First-principles data

At the r²SCAN+D3(BJ) level, hexagonal CaRbCO3F in P-6m2, No. 187 shows a static relative permittivity of 6.8.
At the WC level, W (uniaxial strain ε = +2.25% along [110]) (remark: doubtful) shows an E_strain of 8.941 meV per atom.
According to r²SCAN-L, HfTi5N6 in P-6m2 has a mean atomic volume of 9.9 Å³ per atom.
According to optB88-vdW, orthorhombic Zn4Sr3 in Immm, No. 71 (remark: doubtful: it includes the strain energy of another functional's geometry) has an E_form of -0.30 eV atom⁻¹.
At the PET-MAD-S 1.6 (machine-learned potential) level, rhombohedral AlGaB3N5 in R3m, No. 160 (20 GPa) shows a mean atomic volume of 7.4 Å³ per atom.
According to PET-OMAD-S (machine-learned potential), NiGe in P213 has a mean atomic volume of 12.6 Å³ per atom. When NiGe (Pnma) is measured, the volume is 13.40 Å³/atom (diffraction).
According to RPA@r²SCAN, NaLi2BN2 in I4/mmm has an E_form of -0.84 eV atom⁻¹.
At the HSE level, triclinic ZnBeTeSe in P1, No. 1 shows a theoretical electronic band gap of 2.58 eV.
According to HSE, hexagonal InAg5 in P-62m, No. 189 has an E_form of -0.06 eV atom⁻¹.
At the GGA-PBEsol level, rhombohedral Ti2GeO in R3m, No. 160 (remark: without LO-TO splitting) shows a maximum zone-center phonon frequency (no LO-TO splitting) of 489 1/cm.
According to MACE-MPA-0 (machine-learned potential), cubic Pd2LiH in Fd-3m, No. 227 has an E_form of -0.14 eV atom⁻¹.
According to GGA-PBEsol, triclinic Al2Na2Se3S in P1, No. 1 has a longitudinal wave velocity of the polycrystalline aggregate of 3.425 km/s, a transverse acoustic velocity vT in polycrystalline form of 1.979 km/s and a Debye temperature from elastic constants of 228.2 K.